DFT-r2SCAN gives Ni3Cu3Pt2Co4 in Pmm2, #25 (SL with (m, n) = (1, 1)) an average DOS within approximately ±0.4 eV of the Fermi level of 0.896 states/eV per atom, a spin polarization near the Fermi level of -66.13 % and a largest local spin magnetic moment μ_spin of 2.007 μ_B. DFT-HSE06 gives VGd2AsO8 in Pmma, #51 (SL with (m, n) = (2, 2)) (remark: doubtful: it includes the strain energy of another functional's geometry) an E_form of -2.78 eV per atom. MACE-MPA-0 (machine-learned potential) gives Cu2As2SeS in Pmc21 (1 + 1 superlattice) a volume per atom of 21.1 Å3/atom. optB88-vdW predicts that AlB2-type HfB2 in P6/mmm has a volume per atom of 10.0 Å3/atom. When it is measured, the volume is 9.90 Å³/atom (diffraction). r²SCAN-L gives GeSeS in P21/c (2 + 2 superlattice) (remark: doubtful: it includes the strain energy of another functional's geometry) an E_form of -0.32 eV per atom. DFT (LDA) predicts that Al2PtIr in R-3m, #166 (SL with (m, n) = (2, 2)) (remark: doubtful: it includes the strain energy of another functional's geometry) has an E_form of -0.93 eV per atom. PET-OMat-S (machine-learned potential) gives Pt6PdCoSi4 in Pm, #6 a Hill-averaged shear modulus GH of 32.85 GPa, a modulus of elasticity (Hill average) of 92.71 GPa, a max. Γ phonon freq. (computed cell) of 449.3 cm^-1, a polycrystalline Poisson's ratio ν (Hill average) of 0.411, a vL (polycrystal) of 3.974 km/s and a transverse acoustic velocity vT in polycrystalline form of 1.544 km/s. MACE-MPA-0 (machine-learned potential) predicts that germanium dioxide in I4_1/amd, #141 has a volume per atom of 10.8 Å3/atom. Experimentally, GeO2 (P42/mnm) has a volume of 9.26 Å³/atom (diffraction). PET-OMat-S (machine-learned potential) gives WMoRuRh in P4mm (3 + 3 superlattice) a volume per atom of 14.9 Å3/atom. DFT-r2SCAN predicts that Zr2SiGe3 in Amm2 has a volume per atom of 17.7 Å3/atom. DFT-PBEsol gives Ga4Se4TeS in Pmm2 (2 + 2 superlattice) a harmonic mean of the directional hole effective masses of 0.458 m_0, a Hill-averaged shear modulus GH of 15.22 GPa, a modulus of elasticity (Hill average) of 38.04 GPa, a 50th-percentile optical transition energy of 4.875 eV, a polycrystalline Poisson's ratio ν (Hill average) of 0.250 and a vL (polycrystal) of 3.183 km/s. DFT-HSE06 predicts that MoB in I41/amd has a calculated energy band gap of 0.00 eV. Experimentally, it has a band gap of 0 eV (α, metallic, no gap). PET-OMat-S (machine-learned potential) predicts that Ca2MoWO8 in I-4 (1 + 1 superlattice) has a θD from elastic constants of 331.0 K. DFT-HSE06 predicts that Sn2CaSe3 in P-3m1, #164 has an E_form of -0.96 eV per atom. r²SCAN+rVV10 predicts that ZrCuSiAs-type ZnLaAsO has a 50th-percentile optical transition energy of 4.348 eV. DFT-r2SCAN predicts that KRbH2S2O6 in P1, #1 (SL with (m, n) = (1, 1)) has a volume per atom of 14.2 Å3/atom.